## beta-GaS in #194
r2SCAN+rVV10 results
mean atomic volume: 21.5 Å³ per atom
experiment: volume 21.57 Å³/atom (diffraction)

## FeSn2 in I4/mcm
DFT-r2SCAN results
ratio of the second-largest to the largest principal plasma energy: 1
flat-surface solar absorptance: 37 %
luminous transmittance in daylight (10 nm film): 9 %
Q_LSP (−ε′/ε″) at 633 nm: 0.00
spectral reflectance at 633 nm: 63 %
polarization contrast in reflectance at 633 nm: 1 points

## tetragonal BaBi2OSr3 in #107, temperature: 600, bands: hse06, carriers: electrons, doping: 19
strained cells' levels (r2SCAN, without spin-orbit coupling) results
conduction-band deformation potential: 2.8 eV

## orthorhombic HfIrTi in #74
DFT-r2SCAN results
width of the energy window where the principal components of Re ε differ in sign: 0.00 eV
chroma C*: 5
L* colour parameter: 77.8
redness (a*): 4
CIELAB yellow-blue coordinate b*: 3
lowest plasma energy ħω_p over all polarisations: 3.20 eV

## MgHgGe2P4 in I-4
r2SCANh results
computed minimum direct energy gap: 1.87 eV
computed band-gap energy (incl. SOC): 1.86 eV
ρ_calc: 4.66 g/cm^3
E_compound − E_competing phases: 35 meV/atom

## monoclinic Lu2O5Zr in #15
DFT-r2SCAN results
ρ_calc: 7.90 g/cm^3
E_compound − E_competing phases: 66 meV/atom
cohesive energy per atom: 7.33 eV/atom

## orthorhombic F6SrZr in #67
DFT-r2SCAN results
magnetization M: 0.00 μB/atom

## hexagonal Ca5O13V3 in #176
harmonic phonons (r2SCAN, with PBEsol+U's Born charges) results
softest optical mode frequency at the Γ point (r2SCAN, negative for an unstable mode): 26 cm^-1
highest zone-centre mode frequency from r²SCAN, neglecting LO–TO splitting: 949 cm^-1
lowest r2SCAN vibrational frequency among modes that double the unit cell (negative for an imaginary mode): 43 cm^-1
most negative vibrational frequency with the r2SCAN meta-GGA (0 if all frequencies are real): 0 cm^-1
highest r2SCAN phonon frequency: 949 cm^-1
r²SCAN mean phonon frequency: 363 cm^-1

## orthorhombic LaPt2Si in #63
DFT-r2SCAN results
mean atomic volume: 20.0 Å³ per atom

## Gd6IrO12 in R-3
DFT-r2SCAN results
shear modulus μ: 67 GPa
modulus of elasticity: 175 GPa

## monoclinic Cu2O5S in #12
r2SCAN, by a search for non-collinear orders results
net magnetisation with non-collinear spins allowed: 0.00 μB per formula unit

## rhombohedral Fe3Zr (02-21) in #166
DFT-r2SCAN results
γ_surf: 2.34 J m⁻²

## Nd2NiMnO6 in P21/c
r2SCAN+U results
E_f: -2.80 eV/atom

## hexagonal O11SrTa4 in #182
DFT-HSE06 results
computed electronic band gap: 5.13 eV

## ZnAs in Pbca
DFT-r2SCAN results
maximum directional lattice thermal conductivity at 300 K from the Boltzmann transport equation with r2SCAN: 3.57 W/(m·K)
r2SCAN gain in phonon thermal conductivity at 300 K with all elements monoisotopic: 0.52 %

## hexagonal CaCu3Ga2 (21-32) in #191
DFT-r2SCAN results
WF: 3.79 eV

## monoclinic Si2Te (010) in #13
r2SCAN+rVV10 results
γ_surf: 0.18 J m⁻²

## monoclinic CSe2Ti6 in #12
r2SCAN, for the best-conducting or the mean polarisation results
remark: above a zero of ε1 at 1.22 eV that is too damped to count
lowest plasmon energy for the most conductive or the average polarisation: 20.40 eV

## tetragonal LaNbSi3 in #107
isotropic Eliashberg theory in r2SCAN results
Tc (iso. Eliashberg, r2SCAN): 10.7 K

## rhombohedral Ag5Pt3 in #166
the Boltzmann equation for a metal (on r2SCAN's electron-phonon coupling, with PBEsol's spin-orbit correction) results
electron λ_mfp (300 K, r2SCAN, any SOC correction applied): 18.4 nm
intrinsic (phonon-limited) resistivity ρe-ph at T = 300 K (r²SCAN plus SOC correction, if any): 8.07 μΩ-cm
r2SCAN resistivity of a square wire of width 8 nm at 300 K, including any spin-orbit correction: 17.5 μΩ-cm
Drude relaxation time at 300 K (r2SCAN, with any spin-orbit correction): 25.0 fs
ρ_max/ρ_min over crystal directions: 1.06
e-ph-limited resistivity at 300 K, minimised over current direction: 7.91 μΩ-cm

## Y3InO6 in Ia-3, gap: G0W0
G0W0@r2SCAN results
computed smallest direct gap from G₀W₀, neglecting the electron–hole interaction: 4.61 eV

## trigonal Bi3SeTe2 in #164, temperature: 300
Boltzmann equation in the hybrid HSE06+D3 results
remark: relaxed again to a c axis 7% shorter than its try's
mode-averaged relative phonon linewidth ⟨Γ/ω⟩ (HSE06 + BTE, 300 K): 1.64 %
off-diagonal share of the lattice thermal conductivity at 300 K in an HSE06 BTE calculation: 8.73 %

## tetragonal FeO6SbV in #102
r2SCAN+U+rVV10 results
maximum local magnetic moment: 4.00 μ_B
net magnetization: 0.00 T
energy change from FM to the most stable non-FM ordering: -27 meV per magnetic atom

## trigonal Mg3S2Se in #164
G0W0@r2SCAN results
onset energy of fast electron-initiated impact ionization (G0W0): 9.05 eV
computed G0W0 band gap used for the impact ionization rates: 3.93 eV
G0W0 onset of fast hole-initiated impact ionisation: 12.1 eV
electron lifetime τ(Ec + 15 eV) from G_0W_0: 0.74 fs

## ilmenite MgO3Sn
Boltzmann equation in r2SCAN results
coherence fraction κC/(κP + κC) at 300 K from r2SCAN BTE calculations: 2.00 %
ratio of maximum to minimum directional lattice thermal conductivity at 300 K from the Boltzmann transport equation with the r2SCAN functional: 1.07
worst-direction phonon thermal conductivity kph at 300 K (Boltzmann transport, r2SCAN): 13.11 W/(m·K)
average relative linewidth ⟨Γ/ω⟩ at 300 K from the r2SCAN phonon Boltzmann equation: 1.20 %
κl,avg (300 K, phonon BTE, r2SCAN): 13.75 W/(m·K)
average lattice thermal conductivity at 300 K for a grain size of 20 nm (r2SCAN): 4.06 W/(m·K)
experiment: MgO3Sn (phase not stated): thermal conductivity 0.0808 W/(cm K) (321.7 K, bulk density 5.18 g/cm3, water absorption 0.26%)

## tetragonal BaNi2P2 (102) in #139, nonmagnetic calculation
DFT-r2SCAN results
γ_surf: 0.79 J m⁻²

## tetragonal Ga4Sb2SeSn in #121, temperature: 300, mass of: Ga, mass: 27.0
Boltzmann equation in r2SCAN+rVV10, with Ga's mass set to 27 results
off-diagonal share of the phonon thermal conductivity at 300 K from r2SCAN Boltzmann transport with one atomic species assigned a different mass: 0.56 %
Γ_4ph/Γ_total of heat-carrying phonons at 300 K (r2SCAN, BTE, mass of one element changed): 13.5 %
phonon mean free path at 50% cumulative lattice thermal conductivity at 300 K (BTE, r2SCAN, one element's mass changed): 260.5 nm
κph,a (300 K, r2SCAN BTE, modified mass for one atomic species): 17.60 W/(m·K)
κl,b (300 K, BTE, r2SCAN, mass substitution on one element): 17.60 W/(m·K)
lattice thermal conductivity along the c axis at 300 K (BTE, r2SCAN, one element's mass modified): 14.40 W/(m·K)

## AgTaO3 in Pm-3m
DFT-r2SCAN results
magnetization M: 0.00 μB/atom

## orthorhombic CaN6 in #70
DFT-HSE06 results
maximum directional lattice thermal conductivity κ_lat at T = 300 K (BTE with HSE06 force constants): 2.50 W/(m·K)

## orthorhombic AgGaSeTe in #24
DFT-r2SCAN results
κph,a (300 K, r2SCAN BTE): 0.70 W/(m·K)
r2SCAN lattice thermal conductivity κL in the b direction at 300 K from the phonon Boltzmann equation: 0.77 W/(m·K)
lattice thermal conductivity along [001] at 300 K obtained by solving the BTE with r2SCAN force constants: 0.67 W/(m·K)
cutoff MFP giving half of the total lattice thermal conductivity at 300 K by the BTE with the r2SCAN meta-GGA: 10.4 nm
r2SCAN-BTE orientationally averaged lattice thermal conductivity at 300 K in the isotopically pure limit: 0.72 W/(m·K)
four-phonon scattering rate of heat-carrying phonons normalized to their total rate at 300 K (Boltzmann equation, r2SCAN functional): 29.3 %

## tetragonal ordered YSe0.8S0.2 (001) in #139
r2SCAN+rVV10 results
γ_surf: 0.57 J m⁻²

## tetragonal Mo2Ti2V in #139
r2SCAN+rVV10, from the optical spectrum results
ħω_p (Drude): 4.92 eV